According to DFT (LDA), HfZrSnS6 (Cm) (+2% biaxial strain in the (001) plane, other dimensions held) has a computed smallest direct gap of 0.923 eV.

At the DFT-r2SCAN level, Ag₂VPO₆ (C2/m) (-1% biaxial strain in the (010) plane) shows a computed smallest direct gap of 2.004 eV.

According to DFT-HSE06, In₅Sb₃Se₃ (Pmm2) has a computed smallest direct gap of 0.435 eV.

At the DFT-r2SCAN level, MgScIrPb (F4̄3m) (on the lattice of MgScIrSn) shows a computed smallest direct gap of 0.731 eV.

At the DFT-HSE06 level, ordered In₀.₅Al₀.₅N (Pmn2₁) (-0.8% uniaxial strain along [010]) shows a computed smallest direct gap of 2.253 eV. When In0.5Al0.5N (alloy, wurtzite, P63mc) is measured, the optical gap is 2.56 eV (film, sputtered on sapphire, degenerate n-type 10^20-10^21 cm-3, Burstein-Moss shifted).

At the QSGW level, KBeSb (P6̄m2) shows a computed smallest direct gap of 2.273 eV.

According to HSE12s, chalcopyrite ZnSnAs₂ (+1% biaxial strain in the (001) plane, other dimensions held) has a computed smallest direct gap of 0.707 eV, an energy relative to the unstrained cell of 1.926 meV/atom and a mean in-plane stress, positive in tension of 1.345 GPa. When unstrained ZnSnAs2 (I-42d) is measured, the band gap is 0.7 eV (polycrystal, thermal gap from Arrhenius slope of high-temperature conductivity).

According to DFT-HSE06, MgZn₅S₄Te₂ (Cm) has a computed smallest direct gap of 2.024 eV.

According to B3LYP, Ga2AlN3 (I-4m2) (at 2.5 GPa) has a computed smallest direct gap of 4.301 eV. When Ga2AlN3 (alloy, P63mc) is measured, the band gap is 4.09 eV (film, photoluminescence peak).

According to DFT-PBEsol, Mg3BN3 (P4/mmm) (-1.2% uniaxial strain along [110]) has a computed smallest direct gap of 0.343 eV.

At the DFT-r2SCAN level, Ba₂SnPbO₆ (C2/m) (-2% uniaxial strain along [100]) shows a computed smallest direct gap of 0.783 eV.

At the RS-DDH level, Pb3CdSnS5 (R3m) (-0.5% uniaxial strain along [0001]) shows a computed smallest direct gap of 0.627 eV.

At the DD-RSH-CAM level, NaLiMgSe₂ (P3m1) (on the lattice of NaLiMgS2) shows a computed smallest direct gap of 4.288 eV.

At the DFT-r2SCAN level, CaZrPbO5 (P-1) (+2.4% uniaxial strain along [100]) shows a computed smallest direct gap of 2.052 eV.

According to DFT-HSE06, ordered In₀.₂₅Al₀.₇₅As₀.₂₅Sb₀.₇₅ (Cm) (at 2 GPa) has a computed smallest direct gap of 1.091 eV.

At the GW (G₀W₀@r2SCAN) level, Ge3Se4O2 (P1) (+1.2% biaxial strain in the (010) plane) shows a computed smallest direct gap of 2.816 eV.

At the r2SCAN+rVV10 level, ordered Mg₀.₂Cd₀.₄Zn₀.₄O (R3m) (+2% biaxial strain in the (10-10) plane) shows a computed smallest direct gap of 0.571 eV.

According to DFT-HSE06, Al₄BNPAs₃ (Cm) has a computed smallest direct gap of 0.490 eV and a hole mass (harmonic mean over directions) of 0.437 m_e.

According to M05-2X, CuAgZnSnS₄ (I4̄) has a computed smallest direct gap of 3.715 eV. In experiments on CuAgZnSnS4 (I-4), the band gap is 1.57 eV (film, reflectance).

At the DFT-HSE06 level, SnZnS₂ (R3m) shows a computed smallest direct gap of 1.818 eV.

According to PBEsol+SOC, LiGeP (R3m) has a computed smallest direct gap of 1.220 eV.

According to DFT-PBEsol, BaZnO₂ (Cmcm) (-1% biaxial strain in the (010) plane) has a computed smallest direct gap of 2.321 eV.

At the evGW@r2SCAN level, NaAgF₂ (P2₁/m) shows a computed smallest direct gap of 4.898 eV.

At the MN15-L level, fluorite CaF₂ (+3.38% shear strain between [001] and [110]) shows a computed smallest direct gap of 6.990 eV. When unstrained CaF2 (Fm-3m) is measured, the smallest direct gap is 12.1 eV (far-UV reflectance).